Calculated properties

With r²SCAN+U, we obtain for FePdF5 [C2] an average volume per atom of 12.9 Å³/atom.
Calculations on BeCO3 (beryllium carbonate) [#20] with r²SCAN0 yield a computed smallest valence-to-conduction band separation at the same k-point of 10.93 eV, a volumetric mass density of 3.14 g/cm3 and a ΔE vs. competing phases of 274 meV/atom.
Calculations on Au5Hg2P6 [C2/m] with r²SCAN+rVV10 yield a total magnetic moment per atom of 0.00 μB per atom.
In the lab, SiP2O7 (AIII, monoclinic, P21/c) shows a density of 3.046 g/cm³ (single crystal, X-ray density, X-ray diffraction). With DFT-PBE, we obtain for SiP2O7 (silicon pyrophosphate) [#176] a volumetric mass density of 2.79 g/cm3, a ΔE vs. competing phases of -23 meV/atom and a cohesive energy per atom of 5.61 eV per atom.
With DFT-PBE, we obtain for RbNbBr3 [#194] a volumetric mass density of 4.35 g/cm3, a ΔE vs. competing phases of 170 meV/atom and a cohesive energy per atom of 3.47 eV per atom.
With r²SCAN+U+rVV10, we obtain for Cs2AgMoCl6 [#225] an E_f of -1.65 eV per atom.
With DFT (r2SCAN), we obtain for Rb2FeVO5 [#19] an E_f of -2.23 eV per atom.
Experimentally, GeO2 (P42/mnm) has a volume of 9.23 Å³/atom (diffraction). With DFT-PBE, we obtain for GeO2 (germanium dioxide) [#199] an average volume per atom of 21.9 Å³/atom.
Calculations on CuCr2Te4 [Fd-3m] with r²SCAN+rVV10 yield an average volume per atom of 24.7 Å³/atom.
With PBEsol+DMFT at 600 K, we obtain for MnO2 [I4/m] (double counting: following, kelvin: 600) a spectral weight on magnetic ions normalised to the total at the poorer edge of the DMFT energy gap, assigned 0 if there is no gap or a broad band sets it of 62 %.
Calculations on L10 NiZn(110) surface (treated as non-magnetic) with DFT (r2SCAN) yield a specific surface energy of 1.89 J m-2.
Calculations on TiSi2S4Br3 [#74] with DFT (r2SCAN) yield an average volume per atom of 29.3 Å³/atom.
Calculations on half-Heusler LaAuPb with DFT (r2SCAN) yield a volumetric mass density of 10.30 g/cm3, a cohesive energy per atom of 4.27 eV per atom and a N(EF) of 0.01 per eV per atom.
Calculations on Ni3Al7 [#229] with DFT (r2SCAN) yield a total magnetic moment per atom of 0.00 μB per atom.
With r²SCAN+rVV10, we obtain for MnSnO3(OH) [Cc] an average volume per atom of 9.8 Å³/atom.
With DFT-PBE, we obtain for RbNaLi3Br5 [#4] a volumetric mass density of 2.79 g/cm3, a ΔE vs. competing phases of 27 meV/atom and a cohesive energy per atom of 2.95 eV per atom.